formula & space group & theory & calculated band gap [eV] & expt. \\
\hline
phoenicochroite (lead chromate oxide) & - & HSE & 2.65 & Pb2CrO5 (C2/m): band gap 2.2 eV (film, spectral photoconductivity) \\
Li$_5$IrO$_6$ & C2/m, no. 12 & HSE & 0.31 & - \\
NpOSe & P4/nmm, no. 129 & HSE & 0.00 & - \\
Na6O(SeO4)2 & Fm-3m & HSE & 3.31 & - \\
MgMnO(PO$_4$) & Cc, no. 9 & HSE & 2.99 & - \\
CuNiZrTe$_3$ & C2/m, no. 12 & HSE & 0.00 & - \\
Ag$_4$CuF$_7$ & C2/m, no. 12 & HSE & 0.00 & - \\
C$_{10}$H$_{14}$ClN$_5$O$_4$ & P2$_1$/m, no. 11 & HSE & 3.93 & - \\